DFT results

Within MACE-MPA-0 (machine-learned potential), Au [Fm-3m, No. 225] (under uniaxial strain of +3% in the [110] direction) is found to have an energy relative to the unstrained structure of 2.225 meV atom⁻¹ and a tension-positive uniaxial stress of 1.153 GPa.

Fr2PI4Br [I4mm] was studied in HSE06, where its heat of formation equals -0.98 eV per atom.

Within QSGW, lithium scandium tantalum oxide (LiSc2TaO6) [R3, No. 146] ((0001) plane strained biaxially by +1.5%) is found to have a calculated direct band gap of 7.584 eV.

intermetallic CoIrPt4 [C2/m, No. 12] was studied in HISS, where its DOS within ~0.4 eV of E_F equals 0.425 states/eV per atom, its spin polarization ratio near the Fermi energy equals 1.41 % and its largest on-site spin moment equals 2.538 μB.

Within rSCAN, intermetallic Sc3ZnAl2 [P4/mmm, No. 123] is found to have a DOS within ~0.2 eV of E_F of 0.497 states/eV per atom.

Within LDA+SOC, IrCu3 [I4/mmm] (remark: doubtful: it includes the strain energy of another functional's geometry) is found to have a heat of formation of 0.15 eV per atom.

Within HISS, calcium magnesium palladium silicide (CaMgPd2Si2) [P-3m1, No. 164] (keeping the CaMgPd2Ga2 lattice) is found to have a calculated E_gap of 0.00 eV.

Within HSE06, Sr4Br7Cl [Pm] is found to have a density of 3.705 g/cc, an average nearest-neighbor distance of 3.068 Å, a lattice parameter along the a axis of 7.771 Å, a b-axis length of 4.751 Å, a cell parameter along the c axis of 11.47 Å and a lattice angle β of the conventional cell of 90.13 deg.

In experiments on YAlO3 (P63/mmc), the volume is 12.34 Å³/atom (diffraction). YAlO3 perovskite was studied in PBEsol, where its atomic volume equals 10.1 A^3/atom.

Within PBEsol, LiAgZnSiSe4 [I-4, No. 82] is found to have a C13 of 39.10 GPa, a C33 of 68.46 GPa, a C44 of 19.17 GPa, a Poisson's ratio ν_H in the Hill approximation of 0.339, a polycrystalline longitudinal sound velocity of 3.919 km s⁻¹ and an aggregate shear-wave velocity V_S of 1.936 km s⁻¹.

CsTlTe [P3m1] was studied in LDA, where its m_h* (harmonic average over directions) equals 1.106 m₀.

Within PBEsol, cadmium mercury zinc sulfide (Cd2Hg2ZnS5) [I-4m2, No. 119] ((001) plane strained biaxially by -0.5%) is found to have an energy relative to the unstrained structure of 0.197 meV atom⁻¹ and a mean in-plane stress (negative in compression) of -0.267 GPa.